Computed values

compound, space group, method, remark, result, measured
MgAl2Se4 spinel, -, r2SCAN+rVV10, -, mean atomic volume 22.0 Å³ per atom, -
Mg2InRuO6, No. 146, r²SCAN, -, energy of the lowest non-ferromagnetic order relative to the ferromagnetic state -22 meV per magnetic atom, -
Cu2Co3O4, No. 7, r2SCAN+U, -, computed direct band gap 0.10 eV, -
ScPd2Al4, No. 166, GGA-PBEsol, -, magnetic moment per atom 0.00 μ_B/atom, -
CoMn2WO6, R3, r2SCAN+U, -, mean atomic volume 11.3 Å³ per atom, -
Sr3MgAs6O18I2, No. 143, HSE06, -, computed band-gap energy 1.00 eV, -
Co3TiS5, No. 8, r2SCAN+rVV10, -, ρ 3.99 g/cc; energy relative to competing phases 123 meV per atom; cohesion energy 4.66 eV/atom; density of states at the Fermi level 0.39 per eV per atom, -
ZrRh4Ir (1 5 1) surface, No. 65, r²SCAN, -, surface energy γ 2.39 J m-2, -
AgAlTe2, No. 26, HSE06, -, computed direct band gap 1.58 eV; computed band gap with SOC 1.44 eV, "AgAlTe2 (I-42d): band gap = 2.27 eV (300 K, room-temperature measurement quoted from Tell et al.)"
Fe6TeO12 (01-12) surface, No. 148, r²SCAN, -, surface energy γ 1.01 J m-2, -
HfO(NO3)2, R-3, r2SCAN+rVV10, -, ρ 4.08 g/cc; energy relative to competing phases 49 meV per atom; cohesion energy 4.90 eV/atom, -
Ag2TiNbS4, No. 7, r2SCAN+rVV10, -, computed band-gap energy 0.00 eV, -
CrFe2P3 (1 0 1) surface, No. 62, r²SCAN, -, surface energy γ 1.48 J m-2, -
orthorhombic MgSiN2, No. 33, the RPA on formation and cohesion (on r2SCAN's orbitals), -, formation energy E_f at the RPA level -1.32 eV/atom; cohesive energy E_coh from ACFDT-RPA 5.17 eV/atom, -
Sc2Nb3Mn9Al, No. 74, GGA-PBEsol, the magnetic order is undecided, magnetic moment per atom 0.17 μ_B/atom, -
FeCo2Pd, No. 123, r²SCAN, -, K_0 186 GPa, -